Formula, Symmetry, System, Method, Remark, Result, expt.
Na3Ta2NbO9, No. 65, -, HSE06, -, volume per atom 12.2 Å³/atom, -
Ti2Mg, No. 139, -, r2SCAN, -, "ρ_calc 3.530 g/cm3; ⟨dNN⟩ 2.810 Å; lattice constant a 2.840 Å; cell length c 14.00 Å; ⟨dNN⟩ (Mg site, 12-fold coordination) 3.099 Å", -
TiV2Cr, No. 123, -, HSE06, -, lowest Γ-point phonon frequency excluding acoustic modes (imaginary reported as negative) 109.7 cm-1, -
Ba2TlVO6, No. 87, -, PBEsol, doubtful, mh* (harmonic average over directions) 0.829 m0, -
SrAgSn3, No. 107, -, PBEsol, -, lowest Γ-point phonon frequency excluding acoustic modes (imaginary reported as negative) 42.94 cm-1; phonon-limited in-plane resistivity ρab at room temperature 21.14 μΩ cm; phonon-limited resistivity along the c axis at room temperature 136.8 μΩ cm; electron-phonon coupling strength λ 0.624; electron mean free path (EMFP) at room temperature 7.135 nm, -
NaOsF6, No. 148, -, r2SCAN, -, calculated energy gap 2.00 eV, -
InAl3Sb2P2, P3m1, +1% uniaxial strain along [1-100], HSE06, -, average Poisson strain -0.238 %, -
CdBe4S2Se3, No. 44, -, r2SCAN+SOC, doubtful: it includes the strain energy of another functional's geometry, formation energy from the elements -0.95 eV/atom, -
PbTi2O5, Pmmn, at 1.5 GPa, PBEsol, -, εs 26.2, -
Al4Se3S3, P1, -, AM05, -, "mh* (harmonic average over directions) 1.181 m0; energy of mixing ΔE_mix (reference states: Al2Se3 and Al2S3, both in space group Cc) 5.464 meV per atom", -
M'-type lutetium tantalate, -, -, PET-OMAD-S (machine-learned potential), -, volume per atom 12.5 Å³/atom, volume 11.92 Å³/atom (diffraction)
AgRhSe2, R-3m, -, PET-OMAD-S (machine-learned potential), without LO-TO splitting, top zone-centre optical mode 218 cm-1, -
PbHg2MgS4, No. 82, -, PBEsol, -, electron effective mass m* 1.23 m0, -
Ga2Al2PSb3, No. 156, cell parameters taken from Ga2Al2PAs3, PBEsol, -, density of states N(E) averaged over approximately EF ± 0.2 eV 0.089 states/eV per atom, -
NbW2S4Te2, No. 8, -, rVV10, -, volume per atom 21.6 Å³/atom, -
MgPbZnSe3, No. 156, -, SCAN, -, formation energy from the elements -0.81 eV/atom, -